DFT results

DFT-r2SCAN gives ZrAu3NaTe4 (P-42m) a volume of 30.6 Å³ per atom.
DFT-PBEsol gives GaAlIn2ScN5 (Cm) a volume of 13.2 Å³ per atom.
rVV10 predicts that C5H7N11O6 (P-1) (under 2 GPa) has a volume of 9.0 Å³ per atom. Measurements on C5H7N11O6 (P-1) at ambient pressure find a volume of 9.97 Å³/atom (150 K, diffraction).
DFT-r2SCAN predicts that Zn2HgMgTe4 (R3m) has a volume of 31.5 Å³ per atom.
PET-OMat-S (machine-learned potential) gives Fe3Mn2 (I4/mmm) a volume of 11.3 Å³ per atom.
DFT-r2SCAN predicts that Mg5ZnSTe5 (P3m1) has a volume of 30.9 Å³ per atom.
rev-vdW-DF2 predicts that WInOBr4 (C2/m) (-1.5% biaxial strain in the (100) plane) has a volume of 25.3 Å³ per atom.
rev-vdW-DF2 gives WMo3Te8 (Imm2) (-2.4% [100] uniaxial strain) a volume of 25.0 Å³ per atom.
HSE06+D3 gives MgTe (F-43m) a volume of 33.1 Å³ per atom. Experiment gives MgTe (P63mc) a volume of 32.42 Å³/atom (diffraction).
PET-OMat-S (machine-learned potential) gives CuGaSiSe4 (C2) a volume of 24.0 Å³ per atom.
DFT-r2SCAN gives MgNi2TaO6 (R3) a volume of 10.2 Å³ per atom.
PET-OMAD-S (machine-learned potential) gives SnPb7S6Se2 (C2/m) ((100) biaxial strain, ε = -0.5%) a volume of 26.0 Å³ per atom.
PET-OMat-S (machine-learned potential) predicts that Cr3Ti5 (P4/mmm) has a volume of 15.0 Å³ per atom.
SevenNet-0 (machine-learned potential) predicts that K2LuYF8 (P4/mmm) has a volume of 15.3 Å³ per atom.
HSE06+D3(BJ) predicts that BiH3 (Ama2) has a volume of 16.7 Å³ per atom.
BLYP predicts that YPd2Al (P63/mmc) (-1% biaxial strain in the (0001) plane) has a volume of 19.7 Å³ per atom.
DFT-HSE06 gives MoTa2W6Nb3 (Immm) (under 3 GPa) a volume of 16.3 Å³ per atom.
DFT-PBEsol gives Al3RuNb2 (P63/mmc) a volume of 15.2 Å³ per atom.
DFT-r2SCAN predicts that TlSe-type GaInTe2 ((100) biaxial strain, ε = -3%) has a volume of 29.9 Å³ per atom.
rev-vdW-DF2 predicts that V3SSe5 (Cm) has a volume of 19.4 Å³ per atom.
PET-MAD-S 1.6 (machine-learned potential) predicts that Ta5ZrB6 (C2/m) ((001) biaxial strain, ε = -2%) has a volume of 12.2 Å³ per atom.
DFT-PBEsol predicts that wolframite-type scandium orthotantalate has a volume of 11.6 Å³ per atom.
DFT-r2SCAN predicts that CaO (P63/mmc) has a volume of 13.9 Å³ per atom. In experiments on CaO (Fm-3m), the volume is 13.95 Å³/atom (298 K, diffraction).
SevenNet-l3i5 (machine-learned potential) gives In4SiS4 (Cc) (-1% uniaxial strain along [010]) a volume of 26.9 Å³ per atom.
DFT-PBEsol gives MoNbN2 (R-3m) (under 9 GPa) a volume of 9.9 Å³ per atom.
GFN1-xTB (tight binding) gives Mo3NbSe7Te (P3m1) ((0001) biaxial strain, ε = +2%) a volume of 19.9 Å³ per atom.
r²SCAN+rVV10 predicts that rhombohedral silver bismuth diselenide (under 6 GPa) has a volume of 22.7 Å³ per atom. In experiments on AgBiSe2 (R-3m) at ambient pressure, the volume is 24.77 Å³/atom (diffraction).
MACE-MPA-0 (machine-learned potential) predicts that Co4IrTa (F-43m) has a volume of 12.5 Å³ per atom.
LAK predicts that BiSbO4 (I41/amd) has a volume of 16.1 Å³ per atom. Measurements on BiSbO4 (C2/c) find a volume of 12.86 Å³/atom (293 K, diffraction).
DFT-r2SCAN predicts that Pd2B (Pnnm) (-1.6% [010] uniaxial strain) has a volume of 12.7 Å³ per atom. Measurements on unstrained Pd2B (Pnnm) find a volume of 12.47 Å³/atom (diffraction).
r²SCAN+D3(BJ) predicts that V2MgO2F8 (C2/m) has a volume of 13.7 Å³ per atom.
DFT-PBEsol gives FeAl4 (I4/m) a volume of 13.8 Å³ per atom.